At the DFT-LDA level, YAlN2 [P4/mmm] (constrained to the YScN2 lattice) shows a lowest q = 0 optical phonon frequency ν_opt (minus sign if imaginary) of -320.5 cm⁻¹.
At the DFT (PBEsol) level, MnFe3N [P4/mmm] shows a density of states within about 0.2 eV of the Fermi energy of 1.152 states/eV per atom, a spin polarization ratio near the Fermi energy of -33.28 % and a largest local spin magnetic moment μ_spin of 2.962 μB.
At the DFT-LDA level, rock-salt TaC [Fm-3m] shows an E_form of -0.68 eV/atom. In experiments on TaC (Fm-3m), the formation enthalpy is -142.7 kJ/mol (cubic, 298 K).
According to r2SCAN meta-GGA, Ga2NAs [Cm] (+1% biaxial strain in the (001) plane) has a lattice parameter a of 13.52 Å, a cell length b of 3.626 Å, a unit-cell edge length c of 8.520 Å, a volumetric mass density of 5.661 g/cm^3, an average nearest-neighbour interatomic distance of 2.127 Å and a shortest Ga nearest-neighbour distance of 1.938 Å.
At the DFT-LDA level, FeVAs2 [P-3m1] shows a density of states within about 0.2 eV of the Fermi energy of 0.995 states/eV per atom, a Fermi velocity averaged over the Fermi surface of 1.988 10⁵ m/s, a spin polarization ratio near the Fermi energy of -33.02 % and a largest local spin magnetic moment μ_spin of 1.254 μB.
At the HSE06@PBE level, BaAl2ZrO6 [P4/mmm] (at 10 GPa) shows a calculated minimum direct energy gap of 4.116 eV.
According to DFT (PBE), Pb3S2Se [P-3m1] (-0.75% [0001] uniaxial strain) has a lowest q = 0 optical phonon frequency ν_opt (minus sign if imaginary) of 31.01 cm⁻¹.
According to DFT (PBEsol), hexagonal La2O3 [P-3m1] (biaxially strained by +3% in the (0001) plane) (remark: without LO-TO splitting) has a highest-frequency Γ mode without LO–TO splitting of 431 cm⁻¹. Experimentally, unstrained La2O3 (P-3m1) has a highest zone-centre phonon of 408 cm⁻¹ (single crystal, Raman spectroscopy).
At the DFT (PBEsol) level, MnSe2 [Pa-3] shows a density of states within about 0.4 eV of the Fermi energy of 0.765 states/eV per atom, a spin polarization ratio near the Fermi energy of -86.44 % and a largest local spin magnetic moment μ_spin of 1.132 μB. Experiment gives MnSe2 (pyrite, Pa-3) an ordered moment of 5 μB (for Mn).
At the optB88-vdW level, L12 FePt3 [Pm-3m] (remark: not the ground state) shows a density of states within about 0.2 eV of the Fermi energy of 1.140 states/eV per atom, a Fermi velocity averaged over the Fermi surface of 2.863 10⁵ m/s, a spin polarization ratio near the Fermi energy of -44.00 % and a largest local spin magnetic moment μ_spin of 3.213 μB. Experimentally, FePt3 (Pm-3m) has an ordered moment of 3.3 μB (Cu3Au type, for Fe, atomically ordered, neutron diffraction).
According to MACE-MPA-0 (machine-learned potential), RuCo [C2/m] has an E_form of 0.14 eV/atom.
According to DFT (PBEsol), Cu2Fe2PAs [P4mm] has a volume of 11.7 A^3/atom.
At the DFT (PBE) level, LuTaO4 [P-4m2] (remark: without LO-TO splitting) shows a highest-frequency Γ mode without LO–TO splitting of 639 cm⁻¹.
According to DFT (PBE), Tl2HCl [P4/mbm] has a volume of 25.8 A^3/atom.
According to RPBE, a 2D slab of PbCl2 (-0.5% uniaxial strain along the shortest lattice vector) has a calculated energy band gap of 3.20 eV.
At the DFT (PBE) level, HgSiN2 [P3m1] ((11-20) biaxial strain, ε∥ = +2.4%, ε⊥ = 0) shows a mean in-plane stress σ∥ (positive = tensile) of 7.088 GPa.
At the r2SCAN+D3(BJ) level, BrF3 [Cmc21] (+3% [001] uniaxial strain) (remark: doubtful) shows a lattice parameter a of 5.144 Å, a cell length b of 7.287 Å, a unit-cell edge length c of 6.444 Å, a shortest Br nearest-neighbour distance of 1.766 Å and an average lateral strain of -1.351 %. Experimentally, BrF3 (Cmc21) has a = 5.315, b = 7.305, c = 6.624 Å (diffraction, on the paper's own axes).
At the AM05 level, MgTiO3 [P4mm] (remark: doubtful) shows an average electron effective mass of 0.97 m_e.
According to DFT (PBE), Nb5C6 [P63/mcm] has a volumetric mass density of 6.744 g/cm^3, an average nearest-neighbour interatomic distance of 2.211 Å, a lattice parameter a of 5.507 Å, a unit-cell edge length c of 10.06 Å and a mean distance between the carbon site and the 5 closest atoms of 2.215 Å.
At the SevenNet-l3i5 (machine-learned potential) level, AlBN2 [R3m] (remark: without LO-TO splitting) shows a highest-frequency Γ mode without LO–TO splitting of 965 cm⁻¹.
According to PET-MAD-S 1.6 (machine-learned potential), AuSbTe2 [R3m] (-1% biaxial strain in the (0001) plane) has a volume of 27.4 A^3/atom.
At the SCAN level, Ba [Im-3m] shows a density of states within about 0.2 eV of the Fermi energy of 1.221 states/eV per atom, a Fermi velocity averaged over the Fermi surface of 3.906 10⁵ m/s, a G_VRH of 5.86 GPa, a polycrystalline Young's modulus (Hill) of 14.27 GPa, an elastic tensor component C11 of 12.34 GPa and an elastic tensor component C12 of 6.48 GPa. As measured, it has a shear modulus of 4.8 GPa, a Young's modulus of 12.8 GPa (A2, 298 K), a C11 of 12.6 GPa (single crystal) and a C12 of 8 GPa (single crystal).
At the DFT (PBE) level, Al2CS [R-3m] shows a volume of 12.2 A^3/atom.
According to DFT (PBEsol), corundum-type Mg4Ta2O9 (biaxially strained by +1.2% in the (11-20) plane) has a total energy per atom referenced to zero strain of 2.503 meV/atom and a mean in-plane stress σ∥ (positive = tensile) of 3.345 GPa.